{"formula": "SnCuAg₂Se₄", "sg": "I4̄", "xc": "MACE-MPA-0 (machine-learned potential)", "remark": "without LO-TO splitting", "highest optical phonon frequency at Γ [cm-1]": 190}
{"formula": "Ag2Cu4As2Se3S5", "sg": "Cm", "xc": "MACE-MPA-0 (machine-learned potential)", "formation energy [eV/atom]": -0.15}
{"formula": "ZnBr₂ (110)", "sg": "I4̄2d", "case": "10.2 Å thin film", "xc": "HSE12", "EA [eV]": 3.36}
{"formula": "Mo₃TaSe₇Te", "sg": "P3m1", "case": "neutral molybdenum vacancy (site 1 of 3), simulation box of 36 atoms", "xc": "SG4", "electronic DOS in a window of about ±0.4 eV centered on the Fermi energy [states/eV per atom]": 0.402}
{"formula": "Si₄CGe₃", "sg": "P4̄m2", "xc": "optB88-vdW", "electronic DOS in a window of about ±0.4 eV centered on the Fermi energy [states/eV per atom]": 0.088}
{"formula": "C₄N₂H₁₂Br", "sg": "P2₁/c", "experimental value": "volume 9.16 Å³/atom (100 K, diffraction)", "xc": "DFT (r2SCAN)", "mean atomic volume [A^3/atom]": 9.2}
{"formula": "Pd₂ZrSc₃", "sg": "P4/mmm", "xc": "DFT (PBEsol)", "C33 [GPa]": 118.2, "C44 [GPa]": 51.97, "νH": 0.323, "longitudinal acoustic velocity (polycrystalline average) [km s⁻¹]": 4.890, "polycrystalline shear wave velocity [km s⁻¹]": 2.500, "Debye characteristic temperature from elastic data [K]": 311.9}
{"formula": "GaRbPH", "sg": "P3m1", "case": "neutral rubidium vacancy, simulation box of 36 atoms", "xc": "DFT (r2SCAN)", "mean outward relaxation of the nearest neighbours around the defect [Å]": -0.320, "maximum host-atom displacement [Å]": 0.409}